Calculated properties

* CsSrBiBr6 (P312): PBEsol mean electron mass 1.02 m_e
* Cr3Si-type Mo3Si: HSE06 density of states within about 0.4 eV of the Fermi level 0.386 states/eV per atom
* Pb3Bi2S6 (C2/m): HSE06 calculated widest gap near the Fermi level 1.141 eV, calculated gap between filled and empty levels 1.141 eV
* TiVMoCo (P4mm), Fe substituting for Co, 1 in 8: r2SCAN (remark: doubtful) lattice constant a 3.048 Å, lattice constant c 5.989 Å, mean distance from the doped site to its 14 nearest neighbours 2.786 Å, change in volume per atom 1.573 %
* K2HN3C3O3 (Cmcm), C-site Si (site 2 of 2), substitution level 1/6: B1WC calculated widest gap near the Fermi level 5.463 eV, calculated gap between filled and empty levels 5.463 eV; vs expt.: undoped K2HN3C3O3 (Cmcm): optical gap 4.94 eV (UV absorption cut-off edge)
* Zn2Cd2STe3 (Cmm2): HSE06 energy of mixing from Cd4STe3 and Zn4STe3 in the P-43m structure 11.14 meV/atom
* Rb2NiH4 (I4/mmm), (100) facet, 5.9 Å slab: HSE06 distance between the film's outermost nuclei 4.561 Å, shortest distance between two atoms 1.514 Å
* Mo6PtGa (Pm-3), neutral vacancy on the Pt sublattice, 32-atom supercell, elemental reference states: r²SCAN-L (remark: doubtful: it includes the strain energy of another functional's geometry) defect formation energy 3.71 eV
* In3Ga3As2Sb4 (Pmm2), Ga-site B (site 1 of 3), substitution level 1/6: PBEsol+D3(BJ) (remark: doubtful: it includes the strain energy of another functional's geometry) substitution energy 1.51 eV
* Li3LaAt6 (C2), neutral vacancy on the At sublattice (site 3 of 3), 30-atom supercell, elemental reference states: PBEsol defect formation energy 3.16 eV
* HfZrN (P3m1), N-site C, substitution level 1/9: PBEsol density of states within about 0.4 eV of the Fermi level 0.755 states/eV per atom
* ordered Mg0.5Zn0.5S (P-4m2), Mg-site In, substitution level 1/8: r²SCAN+D3(BJ)-ATM net spin moment of the cell 0.926 μB, largest spin moment on one atom 0.235 μB
* In8N3As5 (I-4m2), neutral vacancy on the N sublattice (site 1 of 2), cell size N_atoms = 32: HSEsol density of states within about 0.4 eV of the Fermi level 0.145 states/eV per atom
* MnSnIn4S8 (R3m), neutral vacancy on the S sublattice (next to 3 In and 1 Sn), 28-atom supercell, elemental reference states: PET-OMat-S (machine-learned potential) (remark: not the ground state) defect formation energy 1.68 eV
* ScZr3Zn8 (P3m1), neutral vacancy on the Zr sublattice (next to 1 Sc, 12 Zn and 3 Zr), 36-atom supercell, elemental reference states: MACE-MPA-0 (machine-learned potential) defect formation energy 1.68 eV
* HgGa2Se3Te (P1), Hg-site Li, substitution level 1/5: WC (remark: doubtful: it includes the strain energy of another functional's geometry) substitution energy -0.69 eV
* LiTbSe2 (R-3m): PBEsol largest spin moment on one atom 5.859 μB
* Mg2AuSn (P4/mmm), Au-site Ag, substitution level 1/8: PBEsol density of states within about 0.4 eV of the Fermi level 0.341 states/eV per atom
* MgCuSb (Pnma), Sb-site Sn, substitution level 1/16: r²SCAN+D3(BJ)-ATM+SOC (remark: doubtful: it includes the strain energy of another functional's geometry) substitution energy 0.43 eV
* K2CuVSe4 (Fddd), (100) facet, 5.5 Å slab: LDA largest spin moment on one atom 2.612 μB
* CaSn2S3 (I4/mmm), (110) surface, 8.6 Å film: optB88-vdW electron affinity 3.39 eV
* ScHfGa6 (P4/mmm), neutral vacancy on the Ga sublattice (next to 8 Ga, 2 Hf and 2 Sc), 32-atom supercell, elemental reference states: r²SCAN+SOC (remark: doubtful: it includes the strain energy of another functional's geometry) defect formation energy 0.41 eV
* Cu3Au-type TiPt3, Pt-site Bi, substitution level 1/24: optB86b-vdW (remark: doubtful: it includes the strain energy of another functional's geometry) substitution energy 3.58 eV
* ZrTaC2 (P4/nmm), (100) facet, 4.8 Å slab: MS1 density of states within about 0.2 eV of the Fermi level 0.403 states/eV per atom